First-principles data

With HSE06@PBE, we obtain for ordered In₀.₅Ga₀.₅Te in R3m, rhombohedral a calculated band-gap energy of 0.6 eV.
With rev-vdW-DF2, we obtain for α-plumbous oxide in P4/nmm, tetragonal (biaxially strained by +2.25% in the (001) plane) a relative change in the (001) interplanar spacing of -3.668 %.
Calculations on TiWS₃Se in P3m1, trigonal with DFT-PBEsol yield a density of states within about 0.2 eV of the Fermi energy of 0.275 states/eV per atom.
Calculations on bismuth antimonide (Bi₅Sb₃) in R3m, rhombohedral (+1.6% [112̄0] uniaxial strain) with DFT (r2SCAN) yield a mean strain normal to the load axis of -0.618 %.
With DFT-PBE, we obtain for platinum monosilicide in P2₁3, cubic (lattice parameters set to CoSi values) a density of states within about 0.2 eV of the Fermi energy of 0.246 states/eV per atom.
With rigid-ion Morse (force field), we obtain for Ruddlesden-Popper Sr2SnO4 in I4/mmm (+1.2% biaxial strain in the (100) plane) (remark: without LO-TO splitting) a highest Γ-point phonon frequency of 767 cm^-1.
With PET-OMat-S (machine-learned potential), we obtain for the Ni-Ag-Cu-Al compound NiAgCu₄Al₂ in R3m, rhombohedral (remark: without LO-TO splitting) a highest Γ-point phonon frequency of 295 cm^-1.
Calculations on dicobalt phosphide in Pnma, orthorhombic (biaxially strained by +2.4% in the (100) plane) with DFT (LDA) (remark: doubtful) yield a density of states within about 0.4 eV of the Fermi energy of 0.852 states/eV per atom.
With DFT-PBEsol, we obtain for SnGeSi2O8 in C2 an average electron effective mass of 0.60 m0.
Calculations on orthorhombic germanium(II) sulfide in Pnma, orthorhombic with rVV10 yield a theoretical density of 3.925 g cm⁻³, an average nearest-neighbor distance of 2.486 Å, a cell parameter a of 10.78 Å, a b-axis length of 3.724 Å, a c-axis lattice parameter of 4.413 Å and a ⟨dNN⟩ (S site, 3-fold coordination) of 2.488 Å. Experimentally, it has a density of 4.24 g/cm³ (orthorhombic, single crystal, calculated from X-ray cell) and a = 10.494, b = 3.642, c = 4.305 Å (orthorhombic layered, single crystal, 300 K, single-crystal XRD, on the paper's own axes).
With PBE+U, we obtain for K₃SbFe₂O₆ in C2/m, monoclinic a cell parameter a of 5.623 Å, a b-axis length of 9.843 Å, a c-axis lattice parameter of 6.330 Å and a conventional unit-cell parameter β of 106.8 deg.
With MACE-MPA-0+D3(BJ) (machine-learned potential), we obtain for magnesium cadmium zinc oxide (MgCd₃Zn₂O₆) in P3m1, trigonal (strained +1.12% in shear between [112̄0] and [11̄00]) an energy difference ΔE with respect to the unstrained lattice of 0.148 meV per atom and a shear stress component of 0.298 GPa.